C26H16O2 (space group P2_1/c, No. 14)
functional: r2SCAN+D4
volume per atom: 9.7 Å3/atom
experimental value: volume = 10.26 Å³/atom (296 K, diffraction)

MgV2O4 (space group Cmcm, No. 63), ferromagnetic (010) sheets with alternating magnetization
functional: GGA-PBEsol
magnetic moment per atom: 0.00 μ_B/atom

Ta6W5Nb (space group Immm, No. 71), (001) in-plane biaxial strain of -1.5%
functional: HSE
mean density of states in a window of roughly ±0.4 eV centred on E_F: 0.716 states/eV per atom
average in-plane stress (σ_xx + σ_yy)/2 (tensile > 0): -5.008 GPa

K3Ca2F7 (space group I4/mmm)
functional: r²SCAN
volume per atom: 18.0 Å3/atom

SnZnSe2 (space group I-42d, No. 122)
functional: GGA-PBEsol
volume per atom: 24.5 Å3/atom

SmNiRuGe2 (space group I-4m2, No. 119), under 3 GPa
functional: PBEsol+U
magnetic moment per atom: 1.21 μ_B/atom

Sc2Rh4CdAl (space group P4/mmm), on the lattice of Sc2Rh4TlAl
functional: rSCAN
mean density of states in a window of roughly ±0.2 eV centred on E_F: 0.311 states/eV per atom

AgSb2Br12 (space group P-1, No. 2), (001) in-plane biaxial strain of +2.4%
functional: DFT-LDA
mean density of states in a window of roughly ±0.4 eV centred on E_F: 0.564 states/eV per atom

TiBi2FeO6 (space group R-3, No. 148), (0001) in-plane biaxial strain of -1.5%
functional: PET-OMat-S (machine-learned potential)
energy difference ΔE with respect to the unstrained lattice: 4.398 meV/atom
average in-plane stress (σ_xx + σ_yy)/2 (tensile > 0): -3.601 GPa

Mn6Fe3Co2Ni (space group Cm, No. 8), (001) in-plane biaxial strain of +1.5%
functional: HSE
mean density of states in a window of roughly ±0.4 eV centred on E_F: 0.753 states/eV per atom
energy difference ΔE with respect to the unstrained lattice: 7.898 meV/atom
average in-plane stress (σ_xx + σ_yy)/2 (tensile > 0): 8.179 GPa

Rh3CoCu6Al2 (space group Cm, No. 8)
functional: r2SCAN+rVV10
calculated band gap E_g: 0.00 eV

BaSn2Te3 (space group P-3m1, No. 164)
functional: r²SCAN
CBM effective mass: 0.28 m_e